Calculated properties

* SnLi4S4 (I-4), compare: structure: RPBE against the same structure relative energy ΔE_RPBE with respect to the trial's reported lower-energy structure 20 meV atom⁻¹
* AgBrCl (C2/m): HSEsol calculated minimum direct band gap 2.50 eV, mass density 5.03 g/cm3, energy above the convex hull of competing phases 16 meV atom⁻¹
* SnMgK2O4 (I-4): r2SCAN shear modulus μ 21 GPa, Young's modulus E 55 GPa
* SnInPt (F-43m): r2SCAN shear modulus μ 32 GPa, Young's modulus E 86 GPa
* CuTe2Cl (Pcca): r2SCAN+rVV10 net spin moment 0.0 μ_B/atom
* BiPbIr2Zr2 (P-4m2): r2SCAN net spin moment 0.0 μ_B/atom
* Co2Rb3O5 (Cm): r2SCAN+U mass density 3.41 g/cm3
* AlNiNb (Cmcm): r2SCAN maximum atomic magnetic moment μ_max 0.38 μB, saturation magnetization 0.23 T, modulus of the electron spin polarization P(E_F) 15 %
* NaK2Cs3Te3 (Amm2): PBE mean atomic volume 45 Å³ per atom
* CuSrAs (P63/mmc): r2SCAN mean atomic volume 22 Å³ per atom
* TeO3 (Pnna): PBE mean atomic volume 14 Å³ per atom [lab value: TeO3 (R-3c): volume 11.35 Å³/atom (diffraction)]
* YRbCs2F6 (P-1): r2SCAN mean atomic volume 25 Å³ per atom [lab value: YRbCs2F6 (Fm-3m): volume 22.29 Å³/atom (diffraction)]